DFT results

hybrid DFT (HSE06) run on TlGdSe2 (space group R-3m) finished: largest atomic spin magnetic moment = 6.872 Bohr magnetons
r²SCAN+rVV10 run on Zn2CaRb2Se4 (space group C2/m), (010) face, d_slab = 6.2 Å finished: IP = 3.58 eV
SevenNet-0 (machine-learned potential) run on monazite-type CaSeO4 finished: heat of formation = -1.67 eV atom⁻¹; vs experiment: CaSeO4 (phase not stated): formation enthalpy = -265.25 kcal/mol (298 K)
r²SCAN+D3(BJ) run on GeGaBiS (space group P3m1) finished: volume = 26.5 Å^3/atom
rVV10 run on Sb2SeTe2, neutral Te-on-Se antisite in a sheet, 20-atom cell, from the pure elements (remark: doubtful: it includes the strain energy of another functional's geometry) finished: E_form = 0.23 eV
r²SCAN+rVV10 run on AlAgLa4 (space group P4/mmm) finished: heat of formation = -0.19 eV atom⁻¹
optPBE-vdW run on K3OBr (space group P4/mbm), neutral Br vacancy, 30-atom cell finished: net spin magnetization integrated over the cell = 0.979 Bohr magnetons, largest atomic spin magnetic moment = 0.013 Bohr magnetons
r²SCAN+D3(BJ) run on CdAg2P2S6 (space group C2/c), ultrathin sheet, 1-layer finished: theoretical smallest valence-to-conduction band gap at the same k-point = 2.503 eV; vs experiment: bulk CdAg2P2S6 (C2/c): band gap = 2.49 eV (298 K, diffuse reflectance)
HSEsol run on LaY4Au5, (110) film, about 10 Å thick, with Ag for the outermost Au (remark: doubtful) finished: D(E) averaged from about 0.2 eV below to about 0.2 eV above EF = 0.765 states/eV per atom
HISS+SOC run on SrPbSe2 (space group P4/mmm), (110) surface, 18.4 Å film finished: IP = 4.59 eV
hybrid DFT (HSE06) run on Pd2PtZr (space group P4/mmm), neutral Pd_{Zr} defect, 32 atoms per supercell, pure elements as reference (remark: doubtful: it includes the strain energy of another functional's geometry) finished: E_form = 2.97 eV
rMS-RPBEl run on ZnPtHfMg (space group F-43m) finished: D(E) averaged from about 0.4 eV below to about 0.4 eV above EF = 0.408 states/eV per atom